DFT results

Calculations on a (001) slab of TaB (Fm-3m, no. 225) (18.4 Å thick film) with DFT (PBEsol) (remark: doubtful: it includes the strain energy of another functional's geometry) yield a surface energy of 2.49 J/m2.
With hybrid DFT (HSE06), we obtain for Y substituting for Gd in GdB3O6 (C2/c) (1 in 4) a calculated widest gap near the Fermi level of 7.492 eV, a calculated gap between filled and empty levels of 7.492 eV, a net spin moment of the cell of 21 μB and a largest spin moment on one atom of 6.848 μB.
Calculations on LiZnPTeSe3 (P1, no. 1) with DFT (r2SCAN) (remark: doubtful: it includes the strain energy of another functional's geometry) yield an energy of mixing from LiZnPTe4 and LiZnPSe4 in the I-4 structure of 6.878 meV/atom.
Calculations on Ga2Al2SbAs3 (R3m, no. 160) with WC (remark: doubtful: it includes the strain energy of another functional's geometry) yield an energy of mixing from GaAlSb2 and GaAlAs2 in the R3m structure of 17.77 meV/atom.
With PET-OMat-S+D3(BJ) (machine-learned potential), we obtain for a (11-20) slab of wurtzite AlAs (6.0 Å thick film) a surface energy of 0.91 J/m2.
Calculations on a neutral gallium-on-indium antisite defect in InGaAl2N4 (P-42m, no. 111) (32-atom supercell, referenced to the pure elements) with PBE+D4 (remark: doubtful: it includes the strain energy of another functional's geometry) yield a formation energy of -1.52 eV.
With optB86b-vdW, we obtain for a germanium atom occupying a boron lattice site in a sheet of BP (1 out of 16) (remark: doubtful) a net spin moment of the cell of 0.986 μB.
Calculations on L12 NiPt3 with DFT (PBEsol) yield a density of 19.11 g/cm³, a mean distance to the nearest neighbour of 2.704 Å, a lattice constant a of 3.825 Å, a mean distance from Pt to its 12 nearest neighbours of 2.704 Å and a mean distance from Ni to its 12 nearest neighbours of 2.704 Å.
With DFT (PBEsol), we obtain for CsK3Se2S4 (Cm, no. 8) a mean electron effective mass of 0.60 m_e.
With DFT (r2SCAN), we obtain for the (100) surface of Pb2SnSe3 (Immm) (10.7 Å film) a mean distance to the nearest neighbour of 2.905 Å, a distance between the film's outermost nuclei of 8.504 Å and a shortest distance between two atoms of 2.789 Å.
Calculations on In3Ga4P2As5 (R3m) with DFT (r2SCAN) yield a calculated widest gap near the Fermi level of 0.426 eV and a calculated gap between filled and empty levels of 0.426 eV.
Calculations on a bromine atom occupying a chlorine lattice site in a sheet of ZrNCl (1 out of 8) with DFT (PBEsol) (remark: doubtful) yield an electron affinity of 4.68 eV.
With DFT (PBE), we obtain for a sulfur atom occupying a nitrogen lattice site (site 4 of 4) in Ge3Si3N8 (Imm2, no. 44) (1 out of 16) a substitution energy of 3.49 eV.
With PBE+D3(BJ), we obtain for an ultrathin sheet of FeNbSe4 (Cm, no. 8) (3L) (remark: doubtful) a density of states at the Fermi level of 0.305 states/eV per atom.
With DFT (PBEsol), we obtain for hexagonal GaP a lattice constant a of 3.833 Å, a lattice constant c of 6.319 Å, a density of 4.160 g/cm³, a mean distance to the nearest neighbour of 2.352 Å and a mean distance from P to its 4 nearest neighbours of 2.355 Å. Experimentally, GaP (P63mc) has a = 3.839, c = 6.34 Å (nanostructure, powder X-ray diffraction). Experimentally, GaP (zinc blende, F-43m) has a density of 4.15 g/cm³ (from X-ray data).
With PET-OMat-S (machine-learned potential), we obtain for In2GaAl3Sb5As (Cm, no. 8) a shear modulus (Hill average) of 25.10 GPa, a Young's modulus (Hill average) of 63.59 GPa, a highest zone-centre vibration of the computed cell of 316.5 cm⁻¹, an energy of mixing from In2GaAl3Sb6 and In2GaAl3As6 in the Cm structure of 5.033 meV/atom, a Poisson's ratio (Hill average) of 0.267 and a Vickers hardness (empirical estimate) of 3.791 GPa.
Calculations on a zinc atom occupying a copper lattice site (6-fold site) in Ba2NaAgCu2O4 (P-1, no. 2) (1 out of 6) with DFT (r2SCAN) (remark: doubtful: it includes the strain energy of another functional's geometry) yield a substitution energy of 0.74 eV.
With DFT (LDA), we obtain for an ultrathin sheet of VReS4 a formation energy of -1.04 eV/atom.
With DFT (PBE), we obtain for La3Te2S (I4/mmm, no. 139) a formation energy of -1.72 eV/atom.
Calculations on O substituting for F in Rb2NiF6 (Fm-3m) (4.17% O) with DFT (PBEsol) yield a lattice constant a of 8.421 Å, a mean distance from the doped site to its nearest neighbour of 1.726 Å and a change in volume per atom of 0.355 %.
With DFT (LDA), we obtain for a (010) slab of InScAl2O6 (P21/c, no. 14) (5.1 Å thick film) an ionization energy of 6.60 eV.
Calculations on the (001) surface of PdSi (P4/nmm) (10.1 Å film) with DFT (PBE) (remark: doubtful) yield a density of states within about 0.2 eV of the Fermi level of 0.231 states/eV per atom.
With DFT (PBE), we obtain for rutile RhO2 a density of states within about 0.4 eV of the Fermi level of 0.595 states/eV per atom.
With PET-MAD-S 1.6 (machine-learned potential), we obtain for a (100) slab of Ta2WMo2 (C2/m, no. 12) (13.1 Å thick film) a surface energy of 3.01 J/m2.